Simulation summary

We ran HSE on the point defect Pt_Au in BaAu₄Bi (F4̄3m) (1/16 substitution) and found that its density of states within about 0.4 eV of the Fermi level is 0.259 states/eV per atom.
When the neutral point defect Yᵢ in Y₂IrNiB₂N₂ (P4̄m2) (32 atoms/cell) is calculated with r²SCAN, the largest shift of a host atom is 0.416 Å.
We ran r²SCAN on the (001) surface of wolframite-type ferric vanadate (9.5 Å thick film) (remark: not the ground state) and found that its ionization energy is 6.82 eV.
We ran rVV10 on WMoS₃Se (Pmn2₁) and found that its hole mass (harmonic mean over directions) is 0.785 m_e.
When Se substituting for P (site 5 of 5) in Al6P5Sb (P3m1) (1 in 15) is calculated with r²SCAN, the substitution energy is 0.78 eV.
When RuPt₂ (I4/mmm) is calculated with r²SCAN, the lattice constant a is 2.736 Å and the lattice constant c is 11.77 Å.
We ran r²SCAN on the (110) surface of L21 YAg₂In (4.9 Å thick film) and found that its density of states within about 0.2 eV of the Fermi level is 0.471 states/eV per atom.
We ran HSE on Ba₈N₄BrClI₂ (P2/m) and found that its volume is 30.1 Å³/atom.
We ran DFT-LDA on Pt2Si (I4/mmm) and found that its density of states within about 0.4 eV of the Fermi level is 0.276 states/eV per atom.
When VMoTaO₆ (P4̄2₁m) is calculated with MACE-MPA-0 (machine-learned potential) (remark: doubtful: it relaxed to a cell whose proportions differ from the given one's by over 8%; without LO-TO splitting), the highest zone-center phonon frequency is 822 cm-1.
When the point defect Sb_S (next to 3 Cd and 1 Mg) in MgCdSSe (P3m1) (1/8 substitution) is calculated with r2SCAN+D4 (remark: doubtful: it includes the strain energy of another functional's geometry), the substitution energy is 3.24 eV.
When the neutral point defect V_Pd in PdZn₃ (C2/m) (32 atoms/cell) is calculated with HISS, the density of states within about 0.4 eV of the Fermi level is 0.236 states/eV per atom.
When the neutral point defect V_Se (4-fold site) in a sheet of ScSe₂ (36 atoms/cell) is calculated with HISS, the electron affinity is 3.99 eV.
When RhPd₄Ni₄ (I4/mmm) is calculated with GGA-PBEsol, the volume is 12.8 Å³/atom.
When a sheet of PtSe₂ (platinum diselenide) (R3̄m) (3 layers thick) is calculated with v2-sregTM, the ionization energy is 5.18 eV.
When the (10-10) surface of Zr3MnAl3Si2 (P-62m) (11.4 Å film) is calculated with HSE, the density of states within about 0.2 eV of the Fermi level is 0.280 states/eV per atom.
We ran HISS on the (112̄0) surface of CaAuAs (P6₃mc) (11.0 Å thick film) and found that its electron affinity is 3.01 eV.
We ran GGA-PBEsol on the point defect Sn_Al in AlAs (aluminum arsenide) (6.25% Sn doping) (remark: doubtful: the moment doesn't fit the electron count, so bands are partly filled on this k-mesh) and found that its calculated widest gap near the Fermi level is 1.248 eV and its calculated gap between filled and empty levels is 0.000 eV. When undoped AlAs (zinc blende, F-43m) is measured, the band gap is 2.15 eV (300 K, indirect).
We ran WC on the (110) surface of SrScCuTe3 (Cmcm) (4.0 Å film) and found that its ionization energy is 4.63 eV.
When the point defect W_Mo in Mo₆GaSi (Pm3̄) (1/24 substitution) is calculated with GGA-PBEsol, the density of states within about 0.4 eV of the Fermi level is 0.462 states/eV per atom.
We ran GGA-PBEsol on CoPt₄Pd (P4/mmm) and found that its density of states within about 0.2 eV of the Fermi level is 1.408 states/eV per atom, its spin polarisation near the Fermi level is -11.02 %, its largest spin moment on one atom is 2.035 μB, its shear modulus (Hill average) is 88.25 GPa, its Young's modulus (Hill average) is 238.1 GPa and its elastic constant C11 is 448.2 GPa.
When Rb₂AgPS₄ (P1̄) is calculated with DD-r2SCANH, the calculated widest gap near the Fermi level is 4.499 eV and the calculated gap between filled and empty levels is 4.499 eV. In experiments on it, the band gap is 2.6 eV (298 K, diffuse reflectance).
When the point defect Te_Ru in 6H-perovskite Ba₃CaRu₂O₉ (1/4 substitution) is calculated with GGA-PBEsol (remark: not the ground state; doubtful), the substitution energy is -0.51 eV.
When the (100) surface of HfGeO₄ (hafnium germanate) (P4̄2₁m) (9.2 Å thick film) is calculated with DFT-LDA, the electron affinity is 4.58 eV.